Simulation summary

When ZrCoBi (F-43m) is measured, a = 6.174 Å (polycrystal, X-ray diffraction). When half-Heusler ZrCoBi is calculated with PBEsol, the a-axis lattice constant is 6.140 Å, the D_calc is 10.30 g/cm^3, the average nearest-neighbor distance is 2.659 Å, the d_min(Co–first shell) is 2.659 Å and the largest Co–ligand distance in the first coordination shell is 2.659 Å. We ran LDA on In3P2Sb (space group No. 119) (remark: doubtful) and found that its modulus of rigidity (Hill average) is 24.76 GPa, its isotropic Young's modulus in the Voigt–Reuss–Hill (VRH) scheme is 65.17 GPa, its elastic stiffness constant C11 is 92.62 GPa, its elastic stiffness constant C12 is 40.27 GPa, its elastic stiffness constant C13 is 46.21 GPa and its elastic stiffness constant C33 is 81.64 GPa. We ran PET-OMat-S (machine-learned potential) on ordered SnS1.5Se0.5 (space group No. 44) (under biaxial strain of -0.75% in the (001) plane) and found that its average volume per atom is 25 A^3/atom. When TeSe3 (space group P4/mmm) (+1.6% uniaxial strain along [001]) is calculated with LDA, the density of electronic states g(E) within roughly 0.2 eV on either side of the Fermi level is 0.501 states/eV per atom and the uniaxial stress (tension positive) is 1.648 GPa.